First-principles data

Q: What does optB88-vdW give for γ''-Ni3Nb (space group I4/mmm, No. 139)?
A: The average DOS within approximately ±0.2 eV of the Fermi level is 0.437 states/eV per atom and the avg. Fermi velocity vF is 3.954 10⁵ m/s.

Task: estimate the r²SCAN+rVV10 result for VMg4N4 (space group P-43m, No. 215) (biaxial ε∥ = +2.4%, (001) plane).
Answer: average DOS within approximately ±0.2 eV of the Fermi level 0.300 states/eV per atom, spin polarization near the Fermi level 100 % and largest local magnetic moment (spin contribution) 1.133 Bohr magnetons

Task: estimate the PBE+D3(BJ) result for NbS2 (space group P-3m1, No. 164).
Answer: wavenumber of the lowest-lying optical phonon at the Brillouin zone centre (negative if imaginary) 234.2 cm^-1

Q: What does r2SCAN meta-GGA give for SnHfCd4O8 (space group P2/m, No. 10)?
A: The computed energy band gap is 1.52 eV.

Q: What does HSE06 hybrid DFT give for GaAlSc2O6 (space group R3, No. 146)?
A: The computed min. direct gap is 6.224 eV.

Task: estimate the PET-OMat-S (machine-learned potential) result for Nb2ZrHf3N6 (space group P3m1, No. 156).
Answer: E_f -1.53 eV/atom

Task: estimate the GGA-PBEsol result for InN (biaxial ε∥ = -2.25%, (0001) plane).
Answer: unit cell dimension a 3.452 Å, unit cell dimension c 5.804 Å, mass density 7.145 g/cc, average nearest-neighbor distance 2.131 Å, shortest N–neighbor distance in the first coordination shell 2.131 Å and longest N bond length in the first coordination shell 2.147 Å
Measurements on unstrained InN (hexagonal, P63mc) find a = 3.533, c = 5.693 Å. Measurements on unstrained InN (wurtzite, P63mc) find a density of 6.88 g/cm³ (300 K).

Q: What does RPBE give for niggliite (SnPt)?
A: The average DOS within approximately ±0.2 eV of the Fermi level is 0.375 states/eV per atom and the avg. Fermi velocity vF is 9.516 10⁵ m/s.

Task: estimate the vdW-DF-cx result for GaIn3N4 (space group P3m1, No. 156) (remark: doubtful: it includes the strain energy of another functional's geometry).
Answer: E_f -0.23 eV/atom

Task: estimate the CHGNet 0.3.0 (machine-learned potential) result for TaAlO4 (space group C2/m, No. 12).
Answer: atomic volume 12.1 Å3/atom
Experiment gives it a volume of 11.73 Å³/atom (diffraction).

Task: estimate the GGA-PBEsol result for Ru9Mo (space group P-6m2, No. 187) (biaxial ε∥ = -1.5%, (0001) plane).
Answer: atomic volume 13.2 Å3/atom

Task: estimate the MACE-MPA-0 (machine-learned potential) result for ZnMgO2 (space group R-3m, No. 166) (uniaxially strained by +4.5% along [0001], zero transverse strain).
Answer: strain energy per atom 17.73 meV per atom and σ (uniaxial, tension positive) 12.33 GPa

Q: What does EAM (force field) give for Au4Co2Fe (space group R-3m, No. 166)?
A: The wavenumber of the lowest-lying optical phonon at the Brillouin zone centre (negative if imaginary) is 29.93 cm^-1.

Q: What does PBE0@PBE give for NbYO4 (space group P2/c, No. 13) (relaxed from the Pc structure)?
A: The computed energy band gap is 6.09 eV.
Experiment gives NbYO4 (C2/c) an optical gap of 4.3 eV (luminescence excitation spectrum).

Q: What does GGA-PBE give for Ga4ZnCdO8 (space group C2/m, No. 12) (biaxial ε∥ = -0.5%, (001) plane)?
A: The strain energy per atom is 0.615 meV per atom and the mean biaxial stress (tension positive) is -1.509 GPa.

Q: What does PET-OMAD-S (machine-learned potential) give for V2CSi (space group R-3m)?
A: The C11 is 275.1 GPa, the C12 is 141.3 GPa, the C13 is 142.1 GPa, the C33 is 389.8 GPa and the C44 is -5.39 GPa.